Computed values

Within GGA-PBEsol, CaCu5-type Cu5Sr (P6/mmm, #191) is found to have a heat of formation of -0.04 eV/atom.
tetragonal SnZrSrPbO6 (P4/mmm, #123) was studied in GGA-PBE, where its heat of formation equals -2.25 eV/atom.
rhombohedral Si2CGe (R3m, #160) was studied in PW91 (remark: doubtful: it includes the strain energy of another functional's geometry), where its heat of formation equals 0.37 eV/atom.
Within GGA-PBEsol, monoclinic ordered Cd0.6Zn0.4S0.6Se0.4 (Cm, #8) is found to have a heat of formation of -0.64 eV/atom.
Within r²SCAN, tetragonal ordered Hf0.5Zr0.5Si (P4/mmm, #123) is found to have a heat of formation of -0.68 eV/atom.
TiSi (Cmmm) was studied in LDA, where its heat of formation equals -0.63 eV/atom. When TiSi (Pnma) is measured, the formation enthalpy is -164.6 kJ/mol (298 K).
Within GGA-PBE, a sheet of SnZrTiS6 is found to have a heat of formation of -1.03 eV/atom.
Within GGA-PBEsol, rhombohedral ordered In1.5Al0.5O3 (R32, #155) is found to have a heat of formation of -1.99 eV/atom.
Within LDA, orthorhombic ordered NiGe0.5Si0.5 (Pmn2_1, #31) (remark: doubtful: it includes the strain energy of another functional's geometry) is found to have a heat of formation of -0.46 eV/atom.
Within GGA-PBEsol, rhombohedral ZnDyPO (R-3m, #166) is found to have a heat of formation of -1.87 eV/atom.
Within GGA-PBEsol, orthorhombic Ga2Ru (Fddd, #70) is found to have a heat of formation of -0.44 eV/atom. In experiments on it, the formation enthalpy is -123 kJ/mol, or -0.425 eV per atom (give or take 0.017, by direct synthesis calorimetry).
Within GGA-PBE, trigonal Mg2PbS2Se (P3m1, #156) is found to have a heat of formation of -0.97 eV/atom.
Within LDA, cubic HgSe2 (Pa-3, #205) (remark: doubtful: it includes the strain energy of another functional's geometry) is found to have a heat of formation of 0.00 eV/atom.
trigonal TaWSeTe3 (P3m1, #156) was studied in LDA (remark: doubtful: it includes the strain energy of another functional's geometry), where its heat of formation equals -0.29 eV/atom.
SrPbBiTaO6 (Amm2) (Amm2 order with 100% unlike pairs) was studied in GGA-PBE (remark: doubtful: it includes the strain energy of another functional's geometry), where its heat of formation equals -2.05 eV/atom.
Within PET-MAD-S 1.6 (machine-learned potential), orthorhombic Al6InPAs6 (Imm2, #44) is found to have a heat of formation of -0.59 eV/atom.
Within LAK, Cu2Hg2N (P4/mmm) (remark: doubtful: it includes the strain energy of another functional's geometry) is found to have a heat of formation of 0.50 eV/atom.
orthorhombic Mo3NbSe2Te6 (Imm2, #44) was studied in PET-MAD-S 1.6 (machine-learned potential) (remark: doubtful: it includes the strain energy of another functional's geometry), where its heat of formation equals -0.45 eV/atom.
Within LDA, orthorhombic Nb3ZrSi4 (Pmm2, #25) (remark: doubtful: it includes the strain energy of another functional's geometry) is found to have a heat of formation of -0.45 eV/atom.
tetragonal ZnSn2H6 (I4/mmm, #139) was studied in r²SCAN (remark: doubtful: it includes the strain energy of another functional's geometry), where its heat of formation equals 0.47 eV/atom.
orthorhombic ordered PdGe0.25Si0.75 (Pmc2_1, #26) was studied in GGA-PBEsol, where its heat of formation equals -0.59 eV/atom.
Within GGA-PBEsol, FeSi (P63/mmc) (started as NiAs type) is found to have a heat of formation of -0.46 eV/atom. In experiments on FeSi (P213), the formation enthalpy is -75 kJ/mol.
PbHgS2 (Amm2) was studied in rev-vdW-DF2, where its heat of formation equals -0.28 eV/atom.
cubic SnAg2Pd (Fm-3m, #225) was studied in PET-OMat-S (machine-learned potential), where its heat of formation equals -0.10 eV/atom.